MgMnRu4Ga2 in P4/mmm, #123, P4/mmm ordering, 33% unlike pairs | PET-OMat-S (machine-learned potential) | relative energy vs. the P4/mmm ordering with 100% heteroatomic pairs: 39.53 meV atom⁻¹
Ba2CuSi2O7 in P-42_1m, #113, at 6 GPa | AK13 | maximum local spin moment: 0.685 Bohr magnetons
CoNi3Cu2 in P-3m1, #164 | r2SCAN+rVV10 | average DOS within approximately ±0.4 eV of the Fermi level: 0.869 states/eV per atom | spin polarization around the Fermi energy: -64.62 % | maximum local spin moment: 2.054 Bohr magnetons
Zn2SSe in Cm, #8, +0.5% [100] uniaxial strain | LDA | hole effective mass (harmonic mean over directions): 0.358 m_0
In2Al5P7 in R3m, #160, cell parameters taken from Ga2Al5P7 | r2SCAN | hole effective mass (harmonic mean over directions): 0.407 m_0
Mo4Ir2PtAg in Pmm2, #25, +2.25% biaxial (001) strain at constant perpendicular cell length | optB88-vdW | average DOS within approximately ±0.2 eV of the Fermi level: 0.627 states/eV per atom
WReS2Se2 in P-6m2, #187 | rev-vdW-DF2 | atomic volume: 19 Å³/atom
POF in P2_1, #4, +1.2% [001] uniaxial strain | revM06 | calculated smallest direct gap: 7.365 eV
rock-salt aluminum nitride, -2% [110] uniaxial strain | PBEsol | hole effective mass (harmonic mean over directions): 0.587 m_0 | strain energy Es: 6.151 meV atom⁻¹ | uniaxial stress (tension positive): -11.99 GPa
Hf2ZrSiO8 in P-42m, #111, cell parameters taken from Hf2ZrTiO8 | LAK | average electron effective mass: 2.64 m_0
Ti3Co5Al4 in Pmm2, #25 | TASK (remark: doubtful) | magnetic moment per atom: 0.2 μB/atom
SnZnSSe in Pmmn, #59 | PET-OMat-S (machine-learned potential) | lowest optical phonon frequency at Γ (imaginary shown as negative): -103.3 cm^-1
Co2RuPd in P2_1/m, #11 | PBEsol | lowest optical phonon frequency at Γ (imaginary shown as negative): 87.49 cm^-1
RuNi2Cu3 in Pm, #6, +2% biaxial (010) strain at constant perpendicular cell length | HSEsol | calculated band gap Eg: 0.0 eV
CS14 in R-3m, #166, at 3 GPa | rVV10 (remark: doubtful) | average electron effective mass: 0.46 m_0
K2NiF4-type calcium orthogermanate | revTPSS | hole effective mass (harmonic mean over directions): 1.244 m_0
lithium cyanide in Pnma, #62 | HSE06 | atomic volume: 18 Å³/atom [lab value: volume 17.69 Å³/atom (diffraction)]
YTaN2 in P3m1, #156, P3m1 ordering, 12% unlike pairs | SCAN+rVV10 (remark: doubtful: it includes the strain energy of another functional's geometry) | energy relative to the ordered P63/mmc structure: 263.5 meV atom⁻¹
CoRuAg14 in Cmmm, #65 | HSE12s | calculated band gap Eg: 0.0 eV
CoNiPt2 in Pmm2, #25 | PET-OMat-S (machine-learned potential) | Voigt–Reuss–Hill shear modulus: 93.42 GPa | VRH-averaged elastic modulus E: 240.0 GPa | maximum zone-centre vibrational frequency of the computational cell: 227.0 cm^-1 | relative energy vs. the Pmmm ordering with 17% heteroatomic pairs: -2.508 meV atom⁻¹ | Poisson's ratio (Voigt–Reuss–Hill average): 0.284 | longitudinal acoustic velocity (polycrystalline average): 4.436 km/s
In2B2NAs3 in Amm2, #38 | PBEsol | heat of formation: 0.2 eV per atom
Au2AlInS4 in P222_1, #17 | PBEsol | hole effective mass (harmonic mean over directions): 1.037 m_0
NpGa3 in P4/mmm, +2.25% uniaxial strain along [110], other dimensions held | HSEsol (remark: not the ground state) | calculated band gap Eg: 0.0 eV
Mn3Ru4Zn in R-3m, #166 | PBEsol+DMFT | largest persistent d-electron local moment in the paramagnet: 2.819 Bohr magnetons | highest instantaneous on-site magnetic moment of the d electrons: 3.174 Bohr magnetons